DFT results

Formula	Symmetry	System	Functional	Remark	Result	lab value
V6CrGe	Pm-3	+2.4% uniaxial strain along [001]	MS1	-	near-Fermi-level density of states (DOS, window half-width ≈ 0.2 eV) 0.836 states/eV per atom	-
Zr3TiV2Ge4 (zirconium titanium vanadium germanide)	Amm2	-	rev-vdW-DF2	doubtful: it includes the strain energy of another functional's geometry	heat of formation -0.6 eV/atom	-
Ni5Cu2Au2	Immm	-1% biaxial strain in the (001) plane	EAM (force field)	-	mean atomic volume 12 Å3/atom	-
La6IrO12	R-3	+3% biaxial strain in the (0001) plane, other dimensions held	r2SCAN	-	magnetization M 0.2 μB/atom	-
Cu2CoI4	Fmm2	+2.25% biaxial strain in the (001) plane	HSE06	-	lowest photon energy hν with α ≥ 10 μm⁻¹ 2.731 eV; reflectivity at 589 nm 17.25 %; refractive index at 589 nm 2.421; k at 589 nm 0.000; refractive index at 193 nm 2.408; k at 193 nm 0.671	-
MnTe (manganese telluride)	P63/mmc	-	LDA	-	mean atomic volume 22 Å3/atom	volume 25.25 Å³/atom (diffraction)
Nb-Cu-Al compound NbCu2Al	P4/mmm	-	r2SCAN	-	near-Fermi-level density of states (DOS, window half-width ≈ 0.2 eV) 0.582 states/eV per atom; avg. Fermi velocity v_F 5.162 10⁵ m/s	-
Ba4TiRuO8 (barium titanium ruthenium oxide)	Cmmm	under uniaxial strain of -1% in the [010] direction	HSE06	-	longest Ba–neighbour distance in the first coordination sphere 2.855 Å	-
BaAlGe (barium aluminum germanide)	P-6m2	-	r2SCAN	-	near-Fermi-level density of states (DOS, window half-width ≈ 0.2 eV) 0.468 states/eV per atom; avg. Fermi velocity v_F 5.008 10⁵ m/s	-
Mg2CdZnS4 (magnesium cadmium zinc sulfide)	Cm	pressurized to 1.5 GPa	r2SCAN	-	calculated E_gap 2.7 eV	-
C2Cl4N3P	Cmcm	pressurized to 0.5 GPa	PET-MAD-S 1.6+D3(BJ) (machine-learned potential)	-	mean atomic volume 19 Å3/atom	-
Ba3Pb2Nb4O15 (barium lead niobium oxide)	P3m1	-	SevenNet-0+D3(BJ) (machine-learned potential)	-	lowest zone-center optical phonon frequency (negative if imaginary) -99.79 cm-1	-
Cr4ZrSe8	P-3m1	spins ferromagnetic	HSE06	-	magnetization M 0.9 μB/atom	-
Ta3PbC	Cmcm	-	LDA	doubtful: it includes the strain energy of another functional's geometry	heat of formation -0.1 eV/atom	-
Ti-Co-Ni compound TiCoNi2	P4/mmm	-	mBEEF	-	magnetization M 0.2 μB/atom	-
α′-InAg3	Pm-3m	-	LDA	-	near-Fermi-level density of states (DOS, window half-width ≈ 0.2 eV) 0.282 states/eV per atom; avg. Fermi velocity v_F 12.54 10⁵ m/s	-